Calculations on CsBa2W2ReO12 (P-1) with HSE yield a theoretical band gap Eg of 4.80 eV.
Calculations on ScPdAl (Pnma) with r²SCAN yield a theoretical band gap Eg of 0.00 eV.
With HSE, we obtain for Ga2Al2Ge4TeSe3 (P2/m) a theoretical band gap Eg of 1.30 eV.
Calculations on Hf2O3Te (Pcca) with HSE yield a theoretical band gap Eg of 1.78 eV.
With DD-r2SCANH with spin-orbit coupling, we obtain for ZnUO4 (P2/c) a theoretical band gap Eg of 3.25 eV.
Calculations on HfMo2O8 (Pmn21) with HSE yield a theoretical band gap Eg of 4.81 eV.
Calculations on Ag15CuTa15NbO48 (P1) with r2SCANh yield a theoretical band gap Eg of 1.78 eV.
Calculations on orthorhombic perovskite SrSnO3 (Pnma) (start: r²SCAN) with GW (G₀W₀@r2SCAN) yield a theoretical band gap Eg of 4.08 eV. When it is measured, the band gap is 4.1 eV.
Calculations on LiBaAl3N4 (P42/m) with HSE yield a theoretical band gap Eg of 3.47 eV.
With HSE, we obtain for Mg8PtMo15O56 (P1) a theoretical band gap Eg of 2.43 eV.
Calculations on Sc2SiSe (Cmcm) with HSE yield a theoretical band gap Eg of 0.00 eV.
Calculations on As2O3 (Pnn2) with r²SCAN yield a theoretical band gap Eg of 4.46 eV. In experiments on As2O3 (phase not stated), the band gap is 4.0 eV.
With HSE, we obtain for Ca2Ag3AuZr2O8 (P2) a theoretical band gap Eg of 3.52 eV.
Calculations on NiB32As32 (P-43m) with r²SCAN yield a theoretical band gap Eg of 1.17 eV.
With HSE, we obtain for CrB2O6 (P2_1) a theoretical band gap Eg of 3.83 eV.
Calculations on Ba2Sc2GeO3 (P4/nmm) with r²SCAN yield a theoretical band gap Eg of 0.00 eV.
Calculations on CuBe3 (P-4m2) with r²SCAN yield a theoretical band gap Eg of 0.00 eV.
Calculations on RbCl·H2O (Pmm2) with HSE yield a theoretical band gap Eg of 6.10 eV.
With HSE, we obtain for Ca2LaMg2Ge2O8(AsO4) (I4_1/acd) a theoretical band gap Eg of 4.96 eV.
Calculations on SrAl2O4 (C2) with DD-RSH-CAM with spin-orbit coupling yield a theoretical band gap Eg of 8.25 eV. In experiments on SrAl2O4 (P21), the band gap is 6.5 eV.
Calculations on ZnTiMoO6 (Pbcn) (start: r²SCAN) with GW (G₀W₀@r2SCAN) yield a theoretical band gap Eg of 4.08 eV.
With r2SCAN+rVV10, we obtain for CdBeS2 (I-42d) a theoretical band gap Eg of 2.95 eV.
With HSEsol, we obtain for Mg5Cd24SnSe30 (C2) a theoretical band gap Eg of 0.90 eV.
Calculations on Y7As3Se6 (C2/m) with HSE yield a theoretical band gap Eg of 0.51 eV.
With HSE, we obtain for Ac2Si2S7 (P21/c) a theoretical band gap Eg of 3.34 eV.
Calculations on Sr4SnSi3N8 (P1) with r²SCAN yield a theoretical band gap Eg of 2.60 eV.
With r²SCAN, we obtain for BaRh4Si3 (P4/mmm) a theoretical band gap Eg of 0.00 eV.
Calculations on RaSrTa2O7 (Immm) with HSE yield a theoretical band gap Eg of 3.75 eV.
Calculations on Na2BiSbSe4 (Imma) with HSE yield a theoretical band gap Eg of 1.57 eV.
Calculations on La6Nb5SiO24 (P-1) with HSE yield a theoretical band gap Eg of 1.97 eV.
Calculations on Lu3As5O12 (R3) with r²SCAN yield a theoretical band gap Eg of 3.67 eV.
With DD-r2SCANH with spin-orbit coupling, we obtain for Al2BiAs (I-42d) a theoretical band gap Eg of 1.26 eV.